Calculated properties

formula, symmetry, system, experiment, theory, remark, result
pyrite-type MgTe2, Pa-3, +1.5% biaxial strain in the (111) plane, -, rSCAN, -, calculated energy gap 1.4 eV
hexagonal Ca2H3NO6, "P-62m, hexagonal", -, -, HSE06@PBE, -, calculated energy gap 4.9 eV
monoclinic ScCu3In2O6 (scandium copper indium oxide), "C2/m, monoclinic", -, -, PBEsol, -, min. O–1NN distance 1.818 Å; longest O bond length in the first coordination shell 1.827 Å
trigonal GaAlBN3, "P3m1, trigonal", -, -, SevenNet-l3i5 (machine-learned potential), -, E_form -0.7 eV atom⁻¹
1T-TiSe2, -, -, -, MS2, -, electronic density of states near the Fermi level (within about 0.2 eV) 0.245 states/eV per atom; average electron speed at the Fermi level 3.980 10⁵ m/s
SnGe3, P-6m2, -, -, PBEsol, without LO-TO splitting, highest-frequency Γ mode without LO–TO splitting 276 cm-1
CdHgBr4, P-4m2, -0.75% biaxial strain in the (001) plane, -, PBE+D3(BJ), -, (001) out-of-plane strain 1.213 %
trigonal ZrMoCN, "P3m1, trigonal", "+3% [0001] uniaxial strain, lateral dimensions fixed", -, r²SCAN+rVV10, -, electronic density of states near the Fermi level (within about 0.2 eV) 0.772 states/eV per atom; average electron speed at the Fermi level 2.914 10⁵ m/s
perovskite NaSbO3, -, initial space group Pna21, -, r²SCAN, -, E_form -1.8 eV atom⁻¹
orthorhombic HfNiGe2 (hafnium nickel germanide), "Pmn2_1, orthorhombic", under uniaxial strain of +2.4% in the [001] direction, -, PBE, -, electronic density of states near the Fermi level (within about 0.2 eV) 0.405 states/eV per atom
zinc-blende CdS, -, "biaxially strained by +3% in the (111) plane, cell otherwise fixed", "unstrained CdS (wurtzite, zincblende): hole mass = 0.8 m_e (300 K)", TPSS, -, directional harmonic mean hole mass ⟨1/mh*⟩⁻¹ 0.339 m_e; energy relative to the unstrained structure 17.10 meV per atom; ⟨σ∥⟩ (tension positive) 3.285 GPa
trigonal Mo2WO9 (molybdenum tungsten oxide), "P-3m1, trigonal", -, -, HSE06, -, calculated smallest direct gap 1.277 eV
monoclinic Mn4FeVO8 (manganese iron vanadium oxide), "C2/m, monoclinic", -, -, PBE+U, -, maximum site-projected spin moment 4.610 μ_B
orthorhombic LiInSeTe, "I2_12_12_1, orthorhombic", biaxially strained by -0.75% in the (001) plane, -, AM05, -, calculated energy gap 1.5 eV
tetragonal CuO (copper oxide), "P4_2/mmc, tetragonal", -, "CuO (C2/c): Poisson's ratio = 0.31 (polycrystal, measured elastic data extrapolated to full density)", PBEsol, -, single-crystal elastic constant C13 142.9 GPa; single-crystal elastic constant C33 372.4 GPa; single-crystal elastic constant C44 9.56 GPa; ν_VRH 0.432; polycrystalline longitudinal sound velocity 5.621 km s⁻¹; shear sound speed (polycrystalline) 1.946 km s⁻¹
cubic perovskite RbFeF3, -, -, ordered moment = 4.6 μB (for Fe), PBE, not the ground state, maximum site-projected spin moment 3.583 μ_B